DFT results

Q: What does r2SCAN give for LaTcO$_{2}$N [Pmc2$_{1}$]?
A: The formation enthalpy is -2.1 eV/atom.

Task: estimate the r2SCAN result for KBaPO$_{4}$ [Pnma].
Answer: ρ 4.13 g/cm^3, E$_{compound}$ − E$_{competing}$ phases -33 meV atom⁻¹ and energy of cohesion 5.41 eV/atom
As measured, KBaPO4 (Pnma) has a density of 4.14 g/cm³ (Eu-doped).

Q: What does r²SCAN+U give for KNiF$_{4}$ [R$\bar{3}$]?
A: The volume per atom is 14 Å3/atom.

Q: What does r²SCAN+rVV10 give for BaCa2Bi2 [P-3m1]?
A: The total magnetic moment per atom is 0.0 μ_B/atom.

Q: What does r2SCAN give for beta-Cr$_{2}$N [P$\bar{3}$1m] (no spin)?
A: The volume per atom is 9 Å3/atom.
When Cr2N (P-31m) is measured, the volume is 9.97 Å³/atom (diffraction).

Task: estimate the HSE06 result for MnF$_{3}$ [C2/c].
Answer: calculated E$_{g}$ 2.4 eV

Q: What does r²SCAN+rVV10 give for YMnBr [P$\bar{3}$m1]?
A: The formation enthalpy is -1.0 eV/atom.

Q: What does r2SCAN give for Sr$_{2}$(CO$_{3}$)(SO$_{3}$) [Pm]?
A: The formation enthalpy is -2.4 eV/atom.

Q: What does r2SCAN give for double perovskite MoFeBa2O6 [Fm-3m]?
A: The maximum on-site magnetic moment is 3.74 μB, the net magnetization is 0.36 T, the absolute value of the spin polarization at E$_{F}$ is 100 % and the energy by which FM order is favored over the best competing order is 34 meV per magnetic atom.
In the lab, it shows an ordered moment of 4.1 μB (for Fe, 10 K, neutron powder diffraction) and a saturation moment per atom of 0.372 μB (polycrystal, 10 K, SQUID magnetometry).

Q: What does r²SCANh give for MnO$_{2}$ [Fd$\bar{3}$m]?
A: The maximum on-site magnetic moment is 2.57 μB, the net magnetization is 0.00 T and the energy by which FM order is favored over the best competing order is -4 meV per magnetic atom.
Experiment gives MnO2 (rutile, P42/mnm) an ordered moment of 2.34 μB (for Mn, neutron scattering).

Task: estimate the r²SCAN+rVV10 result for RbFe2Cl2F5 [Cmcm].
Answer: total magnetic moment per atom 0.0 μ_B/atom

Q: What does r²SCAN+D4 give for LaO(OH) [P6$_{3}$mc]?
A: The total magnetic moment per atom is 0.0 μ_B/atom.

Q: What does LDA against the same mixture give for Y$_{2}$SbAs [R$\bar{3}$m] (compare: mixture)?
A: The formation energy with respect to competing phases (LDA) is 16 meV atom⁻¹.

Task: estimate the PBE result for PrPt [Pnma].
Answer: ρ 11.17 g/cm^3, E$_{compound}$ − E$_{competing}$ phases -99 meV atom⁻¹ and total DOS at the Fermi energy 0.57 per eV per atom

Task: estimate the HSE06 result for RbAuBr$_{3}$ [I4/mmm].
Answer: calculated E$_{g}$ 0.6 eV

Task: estimate the PBE+U result for FeNbBr$_{6}$ [C2].
Answer: volume per atom 35 Å3/atom

Q: What does r²SCAN+U give for SrCoSiO5 [P-1]?
A: The volume per atom is 11 Å3/atom.

Q: What does r2SCAN give for Sr$_{2}$CaAs$_{4}$ [Fdd2]?
A: The total magnetic moment per atom is 0.0 μ_B/atom.

Task: estimate the r²SCAN+rVV10 result for NaOs$_{2}$O$_{4}$ [P$\bar{1}$].
Answer: volume per atom 12 Å3/atom

Task: estimate the r2SCAN result for Cs2LuRe(CN)6 [Fm-3m] (no spin).
Answer: formation enthalpy -0.5 eV/atom

Task: estimate the r2SCAN result for Ag2MgF8 [C2/m].
Answer: volume per atom 13 Å3/atom

Q: What does PBE give for Ru$_{2}$ZrSn [Fm$\bar{3}$m]?
A: The volume per atom is 17 Å3/atom.

Task: estimate the G₀W₀@r²SCAN result for LuOCl [P4/nmm].
Answer: minimum direct band gap E$_{g}$ (G0W0 on r2SCAN) 7.33 eV and lowest direct bandgap relative to the fundamental bandgap (one-shot GW from r2SCAN) 0.17 eV

Task: estimate the PBE result for MgGa$_{2}$ [P6$_{3}$/mmc].
Answer: formation enthalpy -0.1 eV/atom
As measured, MgGa2 (phase not stated) has a formation enthalpy of -34.2 kJ/mol (referred to solid Mg and solid Ga).

Task: estimate the r2SCAN result for Y$_{3}$Au$_{4}$Ge$_{4}$ [Immm].
Answer: calculated E$_{g}$ 0.0 eV

Q: What does HSE06 give for GaAl$_{2}$BO$_{6}$ [Pmn2$_{1}$]?
A: The calculated smallest direct gap is 6.58 eV.

Q: What does PBE give for SmCo2Ge2 [I4/mmm, tetragonal]?
A: The volume per atom is 16 Å3/atom.

Q: What does HSE06 give for NaFeCrO$_{5}$ [C2/c]?
A: The HSE06 band gap is 1.79 eV.

Task: estimate the r2SCAN result for SrNiPd$_{4}$Sb$_{3}$ [Amm2] (no spin).
Answer: calculated E$_{g}$ 0.0 eV

Task: estimate the r²SCAN+rVV10 result for shandite-type Ni$_{3}$Tl$_{2}$S$_{2}$ (remark: the magnetic order is undecided).
Answer: maximum on-site magnetic moment 0.13 μB, net magnetization 0.04 T, absolute value of the spin polarization at E$_{F}$ 5 % and energy by which FM order is favored over the best competing order 1 meV per magnetic atom

Q: What does r2SCAN give for Y2CuO4 [I4/mmm]?
A: The formation enthalpy is -3.0 eV/atom.

Task: estimate the r2SCAN result for Zr$_{3}$Ti$_{3}$P$_{2}$S$_{4}$ [P3m1].
Answer: bulk elastic modulus 139 GPa